{"compound": "RePt2SSe5", "space_group": "P3m1", "method": "LDA", "energy of formation [eV per atom]": -0.3}
{"compound": "Ag2ZnSnSe3Te", "space_group": "Cm", "method": "N12", "energy of formation [eV per atom]": -0.3}
{"compound": "mercury(I) fluoride (HgF)", "space_group": "P63mc", "method": "rev-vdW-DF2", "energy of formation [eV per atom]": -1.0, "lab value": "Hg2F2 (I4/mmm): formation enthalpy = -485 kJ/mol (298 K)"}
{"compound": "Mg2LaAu2Ga2", "space_group": "R-3m", "method": "SCAN+rVV10", "energy of formation [eV per atom]": -0.8}
{"compound": "CaCuBi", "space_group": "F-43m", "method": "PET-OMat-S (machine-learned potential)", "energy of formation [eV per atom]": -0.5}
{"compound": "KNa2VO4", "space_group": "I-42m", "method": "r2SCAN", "energy of formation [eV per atom]": -2.4}
{"compound": "ZrTaNi2Si4", "space_group": "P4mm", "method": "PET-OMat-S (machine-learned potential)", "energy of formation [eV per atom]": -0.6}
{"compound": "PbMg2S3", "space_group": "P3m1", "method": "PBEsol", "energy of formation [eV per atom]": -1.0}
{"compound": "InAl5P2Sb4", "space_group": "Cm", "method": "r2SCAN-L", "energy of formation [eV per atom]": -0.3}
{"compound": "TiSn2Te6", "space_group": "R-3", "method": "r2SCAN+rVV10", "remark": "doubtful: it includes the strain energy of another functional's geometry", "energy of formation [eV per atom]": -0.3}
{"compound": "Nb2Ga3", "space_group": "Cmcm", "method": "OFR2", "remark": "doubtful: it includes the strain energy of another functional's geometry", "energy of formation [eV per atom]": -0.2}
{"compound": "ordered Ba0.5Ca0.5ZrO3", "space_group": "Amm2", "method": "LDA", "remark": "doubtful: it includes the strain energy of another functional's geometry", "energy of formation [eV per atom]": -3.6}
{"compound": "IrSnSe4", "space_group": "P2/m", "method": "MS0", "remark": "doubtful: it includes the strain energy of another functional's geometry", "energy of formation [eV per atom]": -0.3}
{"compound": "ZnBeSeTe", "space_group": "P3m1", "method": "HSE06", "energy of formation [eV per atom]": -0.6}
{"compound": "Ga2TeS", "space_group": "P3m1", "system": "P3m1 order with 33% unlike pairs", "method": "PET-OMAD-S+D3(BJ) (machine-learned potential)", "energy of formation [eV per atom]": -0.4}
{"compound": "ordered MgS0.25Te0.75", "space_group": "P3m1", "method": "r2SCAN", "energy of formation [eV per atom]": -1.2}
{"compound": "BaInTe2F", "space_group": "P4/mmm", "method": "r2SCAN", "energy of formation [eV per atom]": -1.6}
{"compound": "W2MoS4Se2", "space_group": "P-6m2", "method": "rev-vdW-DF2", "energy of formation [eV per atom]": -0.9}
{"compound": "beryllium peroxide (BeO2)", "space_group": "Pa-3", "method": "MACE-MPA-0 (machine-learned potential)", "energy of formation [eV per atom]": -1.3}
{"compound": "IrGe", "space_group": "Pnma", "method": "PBEsol", "energy of formation [eV per atom]": -0.3, "lab value": "formation enthalpy = -66.21 kJ/mol, or -0.3431 eV/atom (direct synthesis calorimetry)"}
{"compound": "Pb3TaHf2O9", "space_group": "P-3m1", "method": "SCAN", "remark": "doubtful: it includes the strain energy of another functional's geometry", "energy of formation [eV per atom]": -2.6}
{"compound": "Ag2S3", "space_group": "Immm", "method": "HSE06", "remark": "doubtful: it includes the strain energy of another functional's geometry", "energy of formation [eV per atom]": 0.4}
{"compound": "Cu2MnSiSe4", "space_group": "I-42m", "method": "MACE-MPA-0 (machine-learned potential)", "energy of formation [eV per atom]": -0.4}
{"compound": "HfIrIn5", "space_group": "P4/mmm", "method": "r2SCAN+rVV10", "energy of formation [eV per atom]": -0.2}